First-principles data

Crystal & Symmetry & Case & Functional & Remark & Result & experimental value \\
\hline
Nb3V3S8 & Pm & +1.2% biaxial strain in the (100) plane & PBEsol & - & volume 18 Å³ per atom & - \\
Fe2Co5Ni & P4/mmm & -2% uniaxial strain along [001] & PBEsol & - & volume 11 Å³ per atom & - \\
Mg2C2O3Se3 & C2 & - & PBE & without LO-TO splitting & highest zone-center phonon 1655 cm⁻¹ & - \\
BN & F-43m & -2.4% biaxial strain in the (001) plane & revPBE+D3(BJ) & - & mean electronic relative permittivity 4.592 & unstrained BN (F-43m): electronic permittivity 4.5 \\
Co3Pd2Ni2 & R3m & +0.8% biaxial strain in the (0001) plane & PET-OMat-S (machine-learned potential) & - & energy relative to the unstrained cell 1.839 meV/atom; mean in-plane stress, positive in tension 2.940 GPa & - \\
MgZnSe2 & P3m1 & - & LDA & - & bulk modulus 60 GPa & - \\
HfZrTiO6 & P3m1 & - & PBEsol & - & hole mass (harmonic mean over directions) 0.704 m_e & - \\
WSiC2 & R3m & +2.25% uniaxial strain along [0001], other dimensions held & PBEsol & - & mean distance to the nearest neighbour 1.944 Å; shortest distance from W to its first shell of neighbours 2.034 Å; longest distance from W to its first shell of neighbours 2.164 Å & - \\
GeSi13 & R3m & - & GFN1-xTB (tight binding) & - & elastic constant C13 45.30 GPa; elastic constant C33 159.2 GPa; elastic constant C44 40.87 GPa; Poisson's ratio (Hill average) 0.268; Vickers hardness (empirical estimate) 6.919 GPa; longitudinal speed of sound in a polycrystal 7.843 km/s & - \\
Ru4RhCo3 & Pmm2 & -1% biaxial strain in the (001) plane & PBEsol & - & lattice constant a 2.609 Å; lattice constant b 4.073 Å; lattice constant c 9.091 Å; density 11.76 g/cm³; mean distance to the nearest neighbour 2.527 Å; shortest distance from Co to its first shell of neighbours 2.506 Å & - \\
Ti2MoPtSi4 & Pm & - & r2SCAN & - & density of states within about 0.2 eV of the Fermi level 0.388 states/eV per atom & - \\
In2TeSe & - & free-standing 2D crystal & PBE & - & lowest optical phonon at the zone centre (negative if imaginary) 33.88 cm⁻¹ & - \\
AgInSe2 & I4/mcm & - & PW91 & doubtful & density of states within about 0.2 eV of the Fermi level 0.030 states/eV per atom & - \\
Sc4AlN5 & R-3m & +1.2% shear strain between [11-20] and [1-100] & PBE & - & calculated band gap 0.2 eV & - \\
SnMoTeO8 & P3m1 & - & r2SCAN+rVV10 & - & calculated smallest direct gap 2.063 eV & - \\
PdSnSb2 & R3m & +2.25% shear strain between [11-20] and [1-100] & PET-MAD-S 1.6 (machine-learned potential) & - & energy relative to the unstrained cell 0.458 meV/atom; shear stress 0.229 GPa & - \\